r2SCAN+rVV10 gives MnTe2 [P63mc] a volume of 26.8 Å³ per atom. As measured, MnTe2 (Pa-3) has a volume of 27.89 Å³/atom (diffraction).
PBEsol predicts that In4SiS4 [Cc] (uniaxially strained by -1% along [010]) has a volume of 24.3 Å³ per atom.
PBEsol predicts that Ta2MoGe2Si4 [C2] (at 3 GPa) has a volume of 14.3 Å³ per atom.
PET-OMAD-S (machine-learned potential) gives InGaPAs [Pmm2] a volume of 24.0 Å³ per atom.
PBEsol predicts that TaNbWMo [Cmmm] has a volume of 16.4 Å³ per atom.
MACE-MPA-0 (machine-learned potential) predicts that Zn2PtSn [Cmc21] has a volume of 18.4 Å³ per atom.
GFN1-xTB (tight binding) predicts that hexagonal close-packed titanium has a volume of 18.2 Å³ per atom. Experimentally, it has a volume of 17.64 Å³/atom (diffraction).
HSE06 gives Ca2Ag2CuNi7 [Pm] a volume of 14.2 Å³ per atom.
HSE06 predicts that TaCu3 [P-6m2] has a volume of 14.0 Å³ per atom.
SevenNet-l3i5 (machine-learned potential) predicts that Sc4Pd5In [P4/mmm] has a volume of 18.3 Å³ per atom.
HSE06 predicts that NbRuGe [P-6m2] has a volume of 15.1 Å³ per atom.
PBEsol predicts that Li3AsO4 (lithium arsenate) [P-43n] has a volume of 10.3 Å³ per atom.
PET-MAD-S 1.6 (machine-learned potential) gives naquite (iron monosilicide) a volume of 10.7 Å³ per atom.
PET-OMAD-S (machine-learned potential) gives In7As3Bi4 [R3m] a volume of 33.5 Å³ per atom.
r²SCAN predicts that V2MnSn5Si [C2] ((001) biaxial strain, ε = +3.6%) has a volume of 20.4 Å³ per atom.
PET-OMat-S (machine-learned potential) predicts that Ta2TiVO8 [Cmmm] has a volume of 11.6 Å³ per atom.
PBEsol predicts that Li3N (lithium nitride) [P6/mmm] ((0001) biaxial strain, ε = +1.2%) has a volume of 11.1 Å³ per atom. Measurements on unstrained Li3N (P6/mmm) find a volume of 11.36 Å³/atom (diffraction).
PBEsol gives Mn2AgAl3 [P4/mmm] (uniaxially strained by -1.5% along [001]) a volume of 13.7 Å³ per atom.
mBEEF gives CSi5 [C222] a volume of 16.2 Å³ per atom.
r²SCAN predicts that K3AuSn4 [Pmmn] (P = 1 GPa) has a volume of 34.5 Å³ per atom.
r²SCAN gives Y2FeCoGe4 [C2] (C2 ordering) a volume of 17.7 Å³ per atom.
non-SCC DFTB (tight binding) gives coesite (silica) ((010) biaxial strain, ε = +1.6%) a volume of 11.2 Å³ per atom. When unstrained SiO2 (C2/c) is measured, the volume is 11.45 Å³/atom (diffraction).
PBEsol gives Be4Mg2SeTe5 [Cm] (P = 3 GPa) a volume of 23.3 Å³ per atom.
PBEsol gives AgCu2GaTe4 [I-42m] (-1% biaxial strain in the (001) plane) a volume of 26.7 Å³ per atom.
PBEsol predicts that Ta2O5 (tantala) [C2/m] (uniaxially strained by +0.8% along [001]) has a volume of 18.0 Å³ per atom. As measured, unstrained Ta2O5 (Pmmm) has a volume of 12.73 Å³/atom (diffraction).
PBEsol predicts that TiNb2Si2 [P4/mbm] has a volume of 15.3 Å³ per atom.
SevenNet-0 (machine-learned potential) gives Ti3PbO [Cmcm] (remark: doubtful: it relaxed to a cell whose proportions differ from the given one's by over 8%) a volume of 15.5 Å³ per atom.
HSE06 predicts that Fe3Ir2PdNi6 [Pmm2] (remark: doubtful) has a volume of 12.3 Å³ per atom.
SevenNet-l3i5 (machine-learned potential) gives scheelite-type hafnium germanate a volume of 10.6 Å³ per atom. When it is measured, the volume is 10.34 Å³/atom (diffraction).
r²SCAN predicts that CoPt3GeSi3 [Pm] (-2.4% biaxial strain in the (010) plane) has a volume of 14.2 Å³ per atom.
PBEsol gives Sc3Hf3MnTeSe [P-6] (alternating spin-up and spin-down (10-10) planes) a volume of 19.7 Å³ per atom.
PBEsol predicts that R-phase NiTi [P-3] (uniaxially strained by -0.5% along [0001]) has a volume of 13.1 Å³ per atom. Experiment gives unstrained NiTi (P-3) a volume of 13.66 Å³/atom (diffraction).